Ti2N2O (I4/mmm) by TASK (remark: doubtful) -> electron effective mass 0.33 m_e
hcp Mg, -3.6% uniaxial strain along [11-20] by GGA-PBEsol -> calculated band gap 0.0 eV [experiment: unstrained Mg (hex, P63/mmc): band gap 0 eV (a metal, no gap)]
orthorhombic Ga4PAsSb2 (Amm2) by GGA-PBEsol -> formation energy -0.2 eV/atom
Pb2GeSn (P3m1), -2.4% biaxial strain in the (0001) plane, other dimensions held by HSE -> calculated band gap 0.0 eV
rhombohedral MoCo3Si4 (R3) by PET-OMat-S (machine-learned potential) -> volume 12 Å³/atom
NbAsS (Immm), on the lattice of NbPS by r²SCAN+D3(BJ)+SOC -> density of states within about 0.2 eV of the Fermi level 0.645 states/eV per atom
tetragonal FrCsAt2 (P4/mmm), +0.8% biaxial strain in the (001) plane by r²SCAN (remark: without LO-TO splitting) -> highest zone-center phonon 51 cm-1
D019 Fe3Ga, +1.6% uniaxial strain along [0001], other dimensions held by HSE (remark: doubtful) -> energy relative to the unstrained cell 2.991 meV/atom, uniaxial stress, positive in tension 4.229 GPa
orthorhombic K2PtS2 (Cmc21), at 3 GPa by AM05 -> volume 23 Å³/atom [experiment: K2PtS2 (Immm) at ambient pressure: volume 23.82 Å³/atom (diffraction)]
MgGeTe2 (R-3m) by DFT-LDA (remark: doubtful: the gap is so narrow that the bands may be inverted) -> hole mass (harmonic mean over directions) 0.716 m_e
cubic K2HgSe (Fm-3m) by mTASK (remark: doubtful) -> electron effective mass 0.60 m_e
Cs3Li3P2 (R-3m) by HSE -> density 3.114 g/cm³, mean distance to the nearest neighbour 2.880 Å, lattice constant a 6.427 Å, lattice constant c 21.53 Å, mean distance from the P site to its 3 nearest neighbours 2.390 Å
delafossite AgInO2, +2.4% uniaxial strain along [1-100], other dimensions held by r²SCAN -> lowest optical phonon at the zone centre (negative if imaginary) 81.92 cm⁻¹
tetragonal Hf2Pd3Ag (P4mm) by GGA-PBEsol -> resistivity times mean free path, ρλ (in the basal plane) 14.92 10⁻¹⁶ Ω m², resistivity times mean free path, ρλ (along c) 26.81 10⁻¹⁶ Ω m², Poisson's ratio (Hill average) 0.335
orthorhombic AuAgCu (Imm2) by SevenNet-l3i5 (machine-learned potential) (remark: doubtful: it relaxed to a cell whose proportions differ from the given one's by over 8%) -> lowest optical phonon at the zone centre (negative if imaginary) 84.72 cm⁻¹
rhombohedral In2Al3AsBi4 (R3m) by HSE12s -> density of states within about 0.2 eV of the Fermi level 0.036 states/eV per atom